{"formula": "α-Ti3AlC2", "case": "(0001) in-plane biaxial strain of +1.5%, no out-of-plane cell relaxation", "xc": "PBEsol", "mean distance to the nearest neighbour [Å]": 2.235, "shortest distance from C to its first shell of neighbours [Å]": 2.076, "longest distance from C to its first shell of neighbours [Å]": 2.199}
{"formula": "Ni", "sg": "Im-3m, #229", "xc": "r2SCAN", "volume [Å³/atom]": 10.6, "measured": "Ni (Fm-3m): volume = 10.94 Å³/atom (diffraction)"}
{"formula": "ilmenite-type MgSnO3", "sg": "R-3, #148", "xc": "rigid-ion Morse (force field)", "remark": "without LO-TO splitting", "highest zone-center phonon frequency [cm-1]": 751}
{"formula": "BaTiO3", "sg": "C2221", "case": "+1.5% uniaxial strain along [001], other dimensions held", "xc": "PET-OMat-S (machine-learned potential)", "energy relative to the unstrained cell [meV/atom]": 2.230, "uniaxial stress, positive in tension [GPa]": 3.367}